Calculated properties

indium aluminum oxide InAlO3 (C2/m)
functional: HSE06 with spin-orbit coupling where it matters, over all directions
CBM effective mass: 0.33 m_0

scandium hafnium antimonide ScHfSb (P4/nmm)
functional: r²SCAN
modulus of rigidity: 41 GPa
Young's modulus E: 108 GPa

Al3YGd2Si2O10N2 (I41/a)
functional: r²SCAN
remark: the magnetic order is undecided
largest site-resolved magnetic moment: 6.86 μ_B
magnetic polarization J: 0.00 T
energy gain of the FM state over the most stable alternative spin configuration: 0.0 meV per magnetic atom

ZrCo2Si2 (I4/mmm)
functional: r²SCAN
total magnetic moment per atom: 0.00 Bohr magnetons per atom

MoZr2Y12LaO24 (R-3)
functional: r²SCAN
total magnetic moment per atom: 0.07 Bohr magnetons per atom

CoGaB2O6 (R-3)
functional: r²SCAN
total magnetic moment per atom: 0.00 Bohr magnetons per atom

magnesium zinc oxide Mg3ZnO4 (I4/mmm), (110) slab
functional: the study of adsorption in HSE06+D4 (starting from r²SCAN's structures)
remark: at this coverage
ΔE_ads of H (HSE06-D4): -0.63 eV

Cu3PO4 (Pmn21), (110) surface
functional: r²SCAN+U+rVV10
surface energy: 0.68 J/m²

NbGe2 (P6222)
functional: r²SCAN-L
computed band gap: 0.00 eV
experiment: band gap 0 eV (CrSi2 type, metallic, no gap)

B2 CaO
functional: r²SCAN0
mean atomic volume: 12.1 Å³/atom
experiment: CaO (Fm-3m): volume 13.97 Å³/atom (293 K, diffraction)

MgAl4GeN6 (P21)
functional: r²SCAN
computed band gap: 3.97 eV

ThFeAl intermetallic (P-62m)
functional: r²SCAN
total magnetic moment per atom: 0.00 Bohr magnetons per atom